Calculated properties

| crystal | space group | theory | volume [Å3/atom] | experiment |
|---|---|---|---|---|
| Ba2Sr | Cmcm | r2SCAN+rVV10 | 60.2 | - |
| Sc2AlO3(BO3) | C2/m | r2SCAN | 10.9 | - |
| LiTbW2O8 | C2 | r2SCAN | 12.3 | - |
| YRh3B2 | P6/mmm | r2SCAN+rVV10 | 13.0 | - |
| NaNiCuP2 | I-4m2 | r2SCAN | 14.1 | - |
| Pb2InBr5 | I4/mcm | HSE06+D3 | 30.6 | - |
| MgCdSn2O6 | Amm2 | HSE06 | 11.4 | - |
| Sc2Pd6H | P4/mmm | r2SCAN | 14.2 | - |
| LiWO3F | C2/m | r2SCAN+rVV10 | 12.5 | - |
| K2VF7 | Pmmn | r2SCAN+rVV10 | 14.7 | - |
| K4HgSb2 | R-3m | r2SCAN+rVV10 | 43.4 | - |
| CsSi4(SeH)3Se7 | P-1 | r2SCAN+rVV10 | 26.1 | - |
| PdH | P63/mmc | r2SCAN | 8.7 | PdH (Fm-3m): volume = 8.52 Å³/atom (diffraction) |
| AgHgGaSe3 | C2221 | r2SCAN | 26.0 | - |
| Sr3IrN3 | P63/m | r2SCAN | 19.4 | - |
| HfSiS | P4/nmm | r2SCAN+rVV10 | 16.5 | volume = 16.52 Å³/atom (diffraction) |